crystal & symmetry & system & theory & volume per atom [Å³/atom] & experimental value \\
\hline
niobium(II) oxide & Pm$\bar{3}$m, #221 & +1% (110) biaxial strain & r2SCAN & 12.7 & unstrained NbO (Pm-3m): volume 12.44 Å³/atom (diffraction) \\
NbTa3Ru2 & Amm2 & - & SevenNet-l3i5 (machine-learned potential) & 16.9 & - \\
RbMoSO$_{6}$ & P312, #149 & - & r²SCAN-L & 14.7 & - \\
ZrIrAuZn & I$\bar{4}$m2, #119 & - & HSE06 & 16.4 & - \\
ordered TiPdGe$_{0.5}$Si$_{0.5}$ & R3m, #160 & - & PBEsol & 16.7 & - \\
CoNi$_{3}$ & I4/mmm, #139 & - & AM05 & 10.3 & - \\
Rb2TeF4Br2 & I4/mmm & - & PBEsol & 27.5 & - \\
B4P3Sb & Amm2 & - & PBEsol & 13.0 & - \\
Sn$_{5}$PbC$_{4}$Ge$_{2}$ & P1, #1 & - & r2SCAN & 20.1 & - \\
SrAu$_{2}$Sn & R$\bar{3}$m, #166 & - & PBEsol & 24.8 & - \\
Sc4S & R-3m & at 1 GPa & MACE-MPA-0 (machine-learned potential) & 22.2 & - \\
RbCaH2F & P4/mmm & - & LDA & 16.7 & - \\
TiNb$_{4}$ & R$\bar{3}$m, #166 & - & PBEsol & 17.3 & - \\
LiIBr2 & P63/mmc & +1% uniaxial strain along [1-100] & PBEsol & 30.5 & - \\
TiWCAs & P$\bar{6}$m2, #187 & - & optB88-vdW & 13.5 & - \\
ordered Mg$_{0.25}$Zn$_{0.75}$Se$_{0.25}$Te$_{0.5}$S$_{0.25}$ & Pm, #6 & - & HISS & 25.7 & - \\
purple plague (AuAl2) & Fm-3m & -1.2% biaxial strain in the (001) plane & SevenNet-l3i5 (machine-learned potential) & 18.5 & unstrained AuAl2 (Fm-3m): volume 18.00 Å³/atom (diffraction) \\
GeSnS3Te & P3m1 & - & HSE06+D3(BJ) & 21.7 & - \\
body-centered cubic metallic lithium & - & +1.2% [001] uniaxial strain & PET-OMAD-S (machine-learned potential) & 20.3 & unstrained Li (Im-3m): volume 21.05 Å³/atom (20 K, diffraction) \\
HfTe2 & P63mc & - & rVV10 & 32.1 & - \\
WMnFeAl & F$\bar{4}$3m, #216 & +1% (001) biaxial strain & SevenNet-0 (machine-learned potential) & 12.8 & - \\
BaRuAs & P4/nmm, #129 & -2% (001) biaxial strain & HSE06 & 28.1 & - \\
dicalcium cuprate & Immm, #71 & +1% (100) biaxial strain & PBEsol & 12.4 & unstrained Ca2CuO3 (Immm): volume 12.56 Å³/atom (diffraction) \\
alpha-calcium difluoride & - & -2% [110] uniaxial strain & r2SCAN & 13.3 & unstrained CaF2 (Fm-3m): volume 13.58 Å³/atom (diffraction) \\